DFT results

a learned potential, on a structure that the potential relaxed and DFT didn't gives Ca<sub>2</sub>Al<sub>3</sub>Si<sub>5</sub> [Pm, No. 6] an equilibrium volume V<sub>0</sub> from ML force field relaxation only (no DFT relaxation) of 20.56 A^3/atom, a MLIP formation energy (MLIP-relaxed structure, no DFT relaxation) of -0.229 eV atom⁻¹ and a ML-potential decomposition energy (negative if stable, structure relaxed by the potential and not by DFT) of 75 meV atom⁻¹. r²SCAN predicts that BiVO<sub>4</sub> (bismuth orthovanadate) [R3m, No. 160] has an electronic contribution to the dielectric constant from r2SCAN of 4.66. strained cells' stresses (r2SCAN) predicts that olivine-type Mg<sub>2</sub>GeSe<sub>4</sub> has a longitudinal elastic modulus (AMSET input) of 83 GPa. r2SCAN+rVV10 gives AlSb (aluminium antimonide) [Cm, No. 8] a compression modulus of 50 GPa. When AlSb (F-43m) is measured, the bulk modulus is 58.2 GPa. r2SCAN+U predicts that the (102) surface of MnRh2O4 [Pnma] (remark: perhaps lowered by a distortion) has a γ<sub>surf</sub> of 1.67 J/m2. HSE gives tetragonal sodium tetrahydroborate [P4<sub>2</sub>/nmc, No. 137] a calculated smallest direct band-gap energy E<sub>g</sub>,dir of 7.64 eV. r²SCAN predicts that a (211) slab of Nb<sub>6</sub>IrAl [Pm-3, No. 200] has a vacuum work function of 4.01 eV. r²SCAN gives a (0001) slab of Sr<sub>2</sub>PtIn<sub>2</sub>As<sub>3</sub> [P-6m2, No. 187] a vacuum work function of 4.52 eV. r2SCAN+rVV10 predicts that Ta(AsO3)(TeO3) [P21] has a compression modulus of 39 GPa. r²SCAN gives Sn2Ge2SeS3 [Pm] an average in-plane hole effective mass (r2SCAN) of 0.30 m₀. r2SCAN, at 0 K, by one route predicts that wurtzite MgO [P63mc] has a spontaneous electric polarisation (P<sub>s</sub>) of 72.1 μC/cm². r2SCAN+rVV10 predicts that Li<sub>3</sub>Y<sub>4</sub>MgSn<sub>4</sub>Bi<sub>4</sub> [P-4m2, No. 115] has a compression modulus of 51 GPa. r2SCAN+U gives Sr<sub>2</sub>RhVO<sub>6</sub> [I4/m, No. 87] a ΔE<sub>f</sub> of -2.49 eV atom⁻¹. r2SCAN, quasi-harmonic to first order predicts that PdTl [P6<sub>3</sub>/mmc, No. 194] has a r²SCAN orientation-averaged coefficient of linear thermal expansion at 300 K of 15.5 ×10⁻⁶ K⁻¹, a mean linear CTE (300–1000 K, r2SCAN) of 15.7 ×10⁻⁶ K⁻¹, a thermodynamic Gruneisen parameter γ<sub>th</sub> at T = 300 K from the r2SCAN meta-GGA of 2.04 and a (∂P/∂T)_V at 300 K (r2SCAN) of 3.85 MPa/K. r²SCAN predicts that Te<sub>3</sub>Se<sub>3</sub> [R3, No. 146] has a V/N of 32.7 A^3/atom. r2SCAN+rVV10 gives PdSiSe [P2<sub>1</sub>3, No. 198] a mass per unit volume of 6.70 g/cm³ and a cohesive energy E<sub>c</sub> of 4.42 eV atom⁻¹. r2SCAN+D4 predicts that Zr2Mo [P-3m1] has a modulus of elasticity in shear of 28 GPa and a modulus of elasticity of 78 GPa. r²SCAN predicts that a (130) slab of CaIrO<sub>3</sub> (calcium iridate) [Cmcm, No. 63] has a vacuum work function of 3.76 eV. r²SCAN gives TiIr<sub>3</sub>O<sub>8</sub> [Immm, No. 71] a V/N of 10.6 A^3/atom. HSE gives NH4GeBO4 [Pna21] a calculated smallest direct band-gap energy E<sub>g</sub>,dir of 6.33 eV. r²SCAN gives ZrTa<sub>2</sub>C<sub>2</sub> [Immm, No. 71] a magnetization M of 0.00 μ_B/atom. r²SCAN predicts that Sr4Be2GeSi3O14 [Cm] has a V/N of 12.7 A^3/atom. r2SCAN+U predicts that RbAlV3O8 [Cm] has a ΔE<sub>f</sub> of -2.62 eV atom⁻¹. HSE predicts that CuAlSi<sub>2</sub>P<sub>4</sub> [I-4, No. 82] has a V/N of 18.5 A^3/atom.